First-principles data

We ran MACE-MPA-0 (machine-learned potential) on HfZrTiSe₆ (P3m1, no. 156) and found that its shear modulus (Hill average) is 39.56 GPa, its Young's modulus (Hill average) is 102.7 GPa, its elastic constant C11 is 213.0 GPa, its elastic constant C12 is 54.35 GPa, its elastic constant C13 is 34.28 GPa and its elastic constant C33 is 124.5 GPa.
When GaAlO₃ (Cm, no. 8) (under biaxial strain of -3% in the (001) plane) is calculated with PBE, the lattice constant a is 11.86 Å, the lattice constant b is 2.921 Å, the lattice constant c is 5.880 Å, the density is 4.856 g/cm³, the mean distance to the nearest neighbour is 1.830 Å and the shortest distance from O to its first shell of neighbours is 1.774 Å.
We ran rev-vdW-DF2 on hexagonal GeSb₄Te₇ (P3̄m1, no. 164) (under biaxial strain of -1.5% in the (0001) plane) and found that its energy relative to the unstrained cell is 3.411 meV/atom and its mean in-plane stress, positive in tension is -1.146 GPa.
We ran PBEsol on a 2D sheet of SnGeSe₂ (remark: doubtful) and found that its electron affinity is 3.36 eV.
When ScAlN₂ (P3m1, no. 156) (under uniaxial strain of +0.75% in the [0001] direction) is calculated with r2SCAN, the lattice constant a is 3.314 Å, the lattice constant c is 5.205 Å, the density is 3.352 g/cm³, the mean distance to the nearest neighbour is 1.940 Å, the shortest distance from Al to its first shell of neighbours is 1.879 Å and the longest distance from Al to its first shell of neighbours is 1.980 Å.
When W₃TiSe₄Te₄ (Pmm2, no. 25) is calculated with PBE+D3(BJ), the volume is 22.3 Å³ per atom.
When GeSi3 (Cm) (+2% uniaxial strain along [001]) is calculated with GFN1-xTB (tight binding), the energy relative to the unstrained cell is 2.644 meV/atom and the uniaxial stress, positive in tension is 1.749 GPa.
We ran rev-vdW-DF2 on WMoSeSTe₂ (P3m1, no. 156) (under biaxial strain of +1.5% in the (0001) plane) and found that its energy relative to the unstrained cell is 5.662 meV/atom and its mean in-plane stress, positive in tension is 2.766 GPa.
When cubic AlP (lattice fixed to that of GaP) is calculated with GW (G0W0 from PBEsol), the computed band gap is 2.35 eV. When unstrained AlP (zincblende, F-43m) is measured, the band gap is 2.45 eV (298 K, indirect).
We ran r²SCAN+D3(BJ) on SbTeI (P2₁/c, no. 14) and found that its computed smallest direct gap is 1.173 eV.
When Al₄SbAs₃ (Pmm2, no. 25) is calculated with PET-OMat-S (machine-learned potential), the volume is 25.1 Å³ per atom.
We ran PBE on YSc₂InN₄ (R3m, no. 160) and found that its volume is 12.7 Å³ per atom.
We ran PBE on SnGe₂SiO₈ (Pmmm, no. 47) (under uniaxial strain of -1% in the [010] direction) and found that its hole mass (harmonic mean over directions) is 1.552 m_e, its energy relative to the unstrained cell is 1.331 meV/atom and its uniaxial stress, positive in tension is -3.860 GPa.
When calcite-type VBO3 (R-3c) (-1% biaxial strain in the (0001) plane) is calculated with PBEsol, the net moment is 0.40 μB per atom. When unstrained VBO3 (R-3c) is measured, the saturation moment per atom is 0.362 μB (single crystal, static magnetisation).
When Mg₄ZrSnO₈ (P2/m, no. 10) (under biaxial strain of +1.5% in the (001) plane) is calculated with rigid-ion Morse (force field), the volume is 11.6 Å³ per atom.
When YScGaN₃ (P3m1, no. 156) is calculated with PET-OMAD-S (machine-learned potential), the elastic constant C44 is 71.81 GPa, the Poisson's ratio (Hill average) is 0.329, the longitudinal speed of sound in a polycrystal is 6.938 km/s, the transverse speed of sound in a polycrystal is 3.502 km/s and the elastic Debye temperature is 516.8 K.
We ran PBE on MgZn₄S₅ (R3m, no. 160) and found that its mean electron mass is 0.18 electron masses.
When BaO₂ (Pnma, no. 62) is calculated with HSE06@PBE, the computed band gap is 5.23 eV.
We ran PBEsol on InGaAl₂N₄ (P3m1, no. 156) (under uniaxial strain of +1% in the [11̄00] direction) and found that its mean transverse strain is -0.251 %.
When K₃TaNb₂O₉ (Amm2, no. 38) is calculated with PBE0@PBE, the computed smallest direct gap is 4.936 eV.
When MgO (Fm-3m) is calculated with PBEsol, the bulk modulus is 159 GPa. Measurements on MgO (Fm-3m) find a bulk modulus of 163 GPa (periclase, adiabatic).
We ran LDA on CoNiAl₂ (P4/mmm, no. 123) (at 12 GPa) and found that its density of states within about 0.2 eV of the Fermi level is 0.511 states/eV per atom and its mean Fermi velocity is 4.135 10⁵ m/s.
We ran PBEsol on AlBN₂ (P3m1, no. 156) and found that its volume is 8.2 Å³ per atom.
We ran revPBE on ZrV3Si2Ge2 (Pm) and found that its energy of formation is -0.30 eV per atom.
When Fe₂Co₃Ni₃ (P4̄m2, no. 115) (sheared by +3% between the [110] and [001] axes) is calculated with PBEsol, the density of states within about 0.2 eV of the Fermi level is 0.760 states/eV per atom, the spin polarisation near the Fermi level is -54.49 %, the largest spin moment on one atom is 2.679 μB, the energy relative to the unstrained cell is 5.098 meV/atom and the shear stress is 5.094 GPa.
We ran r2SCAN on Hg₆SSe₅ (R3, no. 146) (lattice fixed to that of Cd₆SSe₅) and found that its shear modulus (Hill average) is 12.18 GPa, its Young's modulus (Hill average) is 33.99 GPa, its elastic constant C11 is 70.79 GPa, its elastic constant C12 is 48.81 GPa, its elastic constant C13 is 41.32 GPa and its elastic constant C33 is 84.55 GPa.
When YGaAl₂N₄ (P4̄2m, no. 111) (sheared by +3.6% between the [110] and [001] axes) is calculated with TPSS, the mean electron mass is 0.23 electron masses.
We ran HSE06 on monoclinic LaBO₃ (under uniaxial strain of +1% in the [001] direction) and found that its computed smallest direct gap is 6.527 eV.
We ran PBE+D3(BJ)-ATM on Au₃NbSe₄ (P4̄3m, no. 215) and found that its hole mass (harmonic mean over directions) is 0.422 m_e, its shear modulus (Hill average) is 17.10 GPa, its Young's modulus (Hill average) is 43.98 GPa, its elastic constant C11 is 69.04 GPa and its elastic constant C12 is 16.75 GPa.
We ran PBEsol on ZrTiV₂O₈ (C222, no. 21) and found that its net moment is 0.16 μB per atom.
We ran PBE on YBiIn₂O₆ (P3̄m1, no. 164) and found that its hole mass (harmonic mean over directions) is 1.752 m_e.
When C54 TiSi2 (Fddd) is calculated with MACE-MPA-0 (machine-learned potential), the volume is 14.0 Å³ per atom. As measured, TiSi2 (Fddd) has a volume of 14.14 Å³/atom (diffraction).